Simulation summary

GaInN2 (P3m1), under uniaxial strain of -1.5% in the [11-20] direction; DFT (PBEsol); lowest Γ-point phonon frequency excluding acoustic modes (imaginary reported as negative): 103.6 cm^-1
TaNbN2 (Pmma), +0.5% uniaxial strain along [010]; LAK; density of electronic states g(E) within roughly 0.2 eV on either side of the Fermi level: 0.146 states/eV per atom
CoNi8Pt3 (Pmmm); PET-OMat-S (machine-learned potential) (remark: without LO-TO splitting); highest-frequency Γ mode without LO–TO splitting: 250 cm^-1
O8SiSn3 (C2/m); DFT (PBEsol); CBM effective mass: 0.22 m0
CrKSe2 (R-3m), biaxially strained by +0.5% in the (0001) plane; DFT (PBE); a-axis length: 3.879 Å; lattice parameter c: 22.17 Å; density: 4.295 g/cm3; average distance from each atom to its closest neighbor: 2.764 Å; minimum first-shell distance around Se: 2.595 Å; longest Se–X distance (X = first-shell neighbor): 2.595 Å [expt.: unstrained CrKSe2 (R-3m): a = 3.806, c = 22.222 Å (295 K, powder X-ray diffraction)]
SnMgO2, sheet, +3% uniaxial strain along a shortest lattice vector; r2SCAN meta-GGA; ΔE vs. the undeformed cell: 3.714 meV/atom; 2D uniaxial stress σ (positive in tension): 1.087 N/m
CdHgSe3Zn (Imm2), under uniaxial strain of -1.5% in the [100] direction; DFT (PBE); theoretical band-gap energy: 0.0 eV
LuO3Y (P3m1), biaxially strained by -3% in the (0001) plane; DFT (PBE); harmonic mean of the directional hole effective masses: 0.901 m0; ΔE vs. the undeformed cell: 23.22 meV/atom; ⟨σ_∥⟩ (tension positive): -9.285 GPa
Ti4NbC2N3 (R3m); GFN1-xTB (tight binding); average volume per atom: 9 Å³/atom
Sn2Ge5Si (P3m1), +1.12% shear strain between [11-20] and [1-100]; DFT (PBEsol); ΔE vs. the undeformed cell: 0.288 meV/atom; tangential stress: 0.386 GPa
Co9MnPt2 (P-3m1); r2SCAN meta-GGA; net spin moment: 1.8 μB per atom
CuGeMg2 (F-43m); DFT (PBE) (remark: without LO-TO splitting); highest-frequency Γ mode without LO–TO splitting: 265 cm^-1
GeSn3O8 (P2/m); PET-OMat-S (machine-learned potential); average volume per atom: 12 Å³/atom
B8MoW3 (P3m1), under uniaxial strain of -0.8% in the [0001] direction; DFT (PBE); a-axis length: 3.024 Å; lattice parameter c: 13.93 Å; density: 11.04 g/cm3; average distance from each atom to its closest neighbor: 1.940 Å; minimum first-shell distance around W: 2.208 Å; longest W–X distance (X = first-shell neighbor): 2.368 Å
CsCl-type CoFe, biaxially strained by -2% in the (001) plane; DFT (PBE); density of electronic states g(E) within roughly 0.2 eV on either side of the Fermi level: 0.740 states/eV per atom; mean magnitude of the group velocity on the Fermi surface: 3.775 10⁵ m/s; spin polarization near E_F: -59.02 %; maximum spin magnetic moment on a single atom: 2.700 μ_B [expt.: unstrained Fe0.5Co0.5 (B2, Pm-3m): ordered moment = 3 μB (for Fe, ordered alloy, approximate value, polarised neutron diffraction)]
Al2BiO6Ti (R3); PET-OMat-S (machine-learned potential) (remark: without LO-TO splitting); highest-frequency Γ mode without LO–TO splitting: 679 cm^-1
rock-salt CoO (Fm-3m); DFT (PBEsol) (remark: not the ground state); density of electronic states g(E) within roughly 0.2 eV on either side of the Fermi level: 1.994 states/eV per atom; mean magnitude of the group velocity on the Fermi surface: 1.379 10⁵ m/s; spin polarization near E_F: -68.92 %; maximum spin magnetic moment on a single atom: 2.352 μ_B [expt.: ordered moment = 3.8 μB (rock salt, for Co)]
HgMgS2 (R3m); r2SCAN meta-GGA; a-axis length: 4.107 Å; lattice parameter c: 19.95 Å; density: 4.939 g/cm3; average distance from each atom to its closest neighbor: 2.479 Å
Cu2Mn2PAs (P4mm); r2SCAN meta-GGA; net spin moment: 0.0 μB per atom
Nb3CN2 (C2/m), +3.6% uniaxial strain along [001]; DFT (PBE); average volume per atom: 11 Å³/atom
high-temperature hexagonal Cl3CsCu (P63/mmc), under an applied pressure of 0.5 GPa; DFT (PBE); theoretical band-gap energy: 0.0 eV [expt.: Cl3CsCu (hexagonal, P6122): optical gap = 2.2 eV (film, 298 K, direct, UV-Vis Tauc plot)]
HfTi2Nb2N5 (R3m), -3% uniaxial strain along [11-20], other dimensions held; r2SCAN meta-GGA; density of electronic states g(E) within roughly 0.2 eV on either side of the Fermi level: 0.355 states/eV per atom; ΔE vs. the undeformed cell: 16.86 meV/atom; uniaxial stress (tension positive): -17.27 GPa
AsNi2P (C2/m); DFT (PBEsol); average volume per atom: 13 Å³/atom
Ca2HfO6Zr (P4mm); WC (remark: doubtful); harmonic mean of the directional hole effective masses: 1.635 m0